DFT results

In the lab, HgCd4Te5 (alloy, F-43m) shows a band gap of 1.05 eV (300 K, optical transmission).
Task: estimate the DFT-HSE06 result for HgCd₄Te₅ (I4̄, No. 82).
Answer: calculated minimum vertical gap between the valence and conduction bands 1.17 eV, density 6.05 g/cm3 and decomposition energy (negative if stable) 3 meV per atom